PBE+D3(BJ) predicts that FeNbAs2Cl2 (P-6m2) has a formation energy of -0.49 eV per atom.
DFT-PBEsol gives L12 Pt3Ga a formation energy of -0.45 eV per atom. Experiment gives it a formation enthalpy of -165 kJ/mol (powder, direct synthesis calorimetry at 1373 K).
PET-OMat-S (machine-learned potential) gives monoclinic Ta4NbCrC4 (#12) a formation energy of -0.45 eV per atom.
PBE+D3(BJ) predicts that monoclinic ScNbP2I2 (#6) has a formation energy of -0.75 eV per atom.
SCAN gives rhombohedral PbCdSeTe (#160) (remark: doubtful: it includes the strain energy of another functional's geometry) a formation energy of -0.44 eV per atom.
DFT-PBE predicts that orthorhombic GaB3P4 (#38) (ordered, space group Imm2) (remark: doubtful: it includes the strain energy of another functional's geometry) has a formation energy of -0.17 eV per atom.
r2SCAN+rVV10 predicts that orthorhombic ZrAlB4 (#47) (remark: doubtful: it includes the strain energy of another functional's geometry) has a formation energy of -0.49 eV per atom.
PET-OMAD-S+D3(BJ) (machine-learned potential) gives tetragonal Zn6S5Se (#115) a formation energy of -0.82 eV per atom.
DFT-PBE gives rhombohedral In2GaAlSe6 (#146) a formation energy of -0.52 eV per atom.
DFT-PBEsol predicts that rhombohedral KLiBi2O6 (#146) has a formation energy of -1.12 eV per atom.
DFT-PBE predicts that monoclinic magnesium metatitanate (#12) (remark: doubtful: it includes the strain energy of another functional's geometry) has a formation energy of -2.92 eV per atom. As measured, MgTiO3 (trigonal, R-3) has a formation enthalpy of -1572.6 kJ/mol (298 K).
DFT (r2SCAN) gives trigonal PbTaCSn (#156) (remark: doubtful: it includes the strain energy of another functional's geometry) a formation energy of 0.51 eV per atom.
MACE-MPA-0 (machine-learned potential) gives trigonal AgGaOS (#156) a formation energy of -0.56 eV per atom.
DFT (LDA) gives hexagonal Ta2RuN3 (#174) a formation energy of -0.74 eV per atom.
DFT-PBEsol gives orthorhombic Hf2ZrTaO8 (#25) a formation energy of -3.23 eV per atom.
WC predicts that cubic LAO (#221) (remark: doubtful: it includes the strain energy of another functional's geometry) has a formation energy of -3.39 eV per atom. Measurements on LaAlO3 (perovskite, R-3c) find a formation enthalpy of -1801.6 kJ/mol (298 K).